Calculated properties

Crystal & Symmetry & Case & Functional & Remark & Calculated electronic band gap [eV] & experimental value \\
\hline
monoclinic ordered PdTe$_{0.5}$Se$_{1.5}$ & Pc & -4.5% biaxial (001) strain at constant perpendicular cell length & r²SCAN+rVV10 & - & 0.00 & - \\
4H diamond (C) & P63/mmc & +1.6% uniaxial strain along [0001], other dimensions held & B3PW91 & - & 6.75 & unstrained C (phase not stated): band gap = 5.47 eV (indirect) \\
Cu4SnP10 & R3m & - & rev-vdW-DF2 & - & 0.29 & - \\
VCrCl6 & - & sheet, +1% uniaxial strain in its plane, at right angles to a shortest lattice vector, other dimensions held & DFT (PBEsol) & doubtful: the gap is so narrow that the bands may be crossed or inverted & 0.07 & - \\
tetragonal SrTiO$_3$ (STO) & P4mm & P = 10 GPa & r²SCANh & - & 3.19 & SrTiO3 (perovskite) at ambient pressure: band gap = 3.2 eV (indirect, approximate) \\
monoclinic Ti$_3$SiO$_8$ & C2/m & +2% biaxial (001) strain at constant perpendicular cell length & GW (G0W0 from PBE) & - & 2.75 & - \\
cubic strontium nickel tungstate & Fm$\bar{3}$m & - & WC+U & - & 2.61 & Sr2NiWO6 (I4/m): band gap = 3.3 eV (powder, UV-vis diffuse reflectance) \\
MnP-type IrSi & Pnma & on the lattice of PtSi & DFT (PBEsol) & - & 0.00 & - \\
zircon-type LuPO4 & I41/amd & - & DFT (PBE) & - & 5.83 & band gap = 8.3 eV \\
rhombohedral ordered HgS$_{0.8}$Se$_{0.2}$ & R3m & P = 6 GPa & DFT (PBEsol) & - & 0.00 & - \\
tetragonal BaSrTi$_2$O$_6$ (BST50) & P4/mmm & ε_[001] = +0.8%, uniaxial & DFT (PBE) & - & 1.77 & Ba0.5Sr0.5TiO3 (alloy, Pm-3m): optical gap = 3.05 eV (film, spin-coated at 5500 rpm on Si(100), annealed 850 C, reflectance Tauc plot) \\
GeSi3O8 & Immm & at 8 GPa & PBEsol+D3 & - & 3.97 & - \\
tetragonal ordered ZnSe$_{0.4}$Te$_{0.6}$ & I$\bar{4}$m2 & ε_[001] = -3%, uniaxial & DFT-LDA & - & 1.09 & - \\
rhombohedral Zr$_5$Al$_2$C$_3$ & R$\bar{3}$m & keeping the Ti$_5$Al$_2$C$_3$ lattice & DFT (PBEsol) & - & 0.00 & - \\
orthorhombic ordered Hf$_{0.25}$Ti$_{0.75}$O$_2$ & C222 & - & PBEsol+U & - & 2.80 & - \\
Pd$_5$AlI$_2$ & - & sheet, uniaxial strain of +0.75% in the sheet plane, transverse to the shortest primitive vector & DFT (PBE) & - & 0.00 & - \\
tetragonal PbSrTi$_2$O$_6$ & P4mm & ε_[110] = -3%, uniaxial & GLLB-SC & - & 3.58 & Pb0.5Sr0.5TiO3 (alloy): optical gap = 3.55 eV (film) \\
rhombohedral Cr$_3$MnSi$_4$ & R3 & +1.6% isotropic strain within the (0001) plane & LAK & - & 0.00 & - \\
GdH3O3 & P63/m & -0.5% biaxial strain in the (0001) plane & DFT (PBE) & - & 3.30 & - \\
orthorhombic chromium monoboride & - & - & revPBE & - & 0.00 & band gap = 0 eV (orthorhombic, Bf type, metallic, no gap) \\
Mg2AsI & R3m, no. 160 & cell parameters taken from Mg2AsBr & HSE06 hybrid DFT & - & 1.76 & - \\
tetragonal BaSr$_2$Ti$_3$O$_9$ & P4/mmm & ε_[110] = +3%, uniaxial & AM05 & - & 1.71 & - \\
rhombohedral BiSbS$_3$ & R3m & - & DFT-LDA & - & 0.00 & - \\
monoclinic In$_4$AlP$_4$As & Cm & - & PBE0 & - & 2.00 & - \\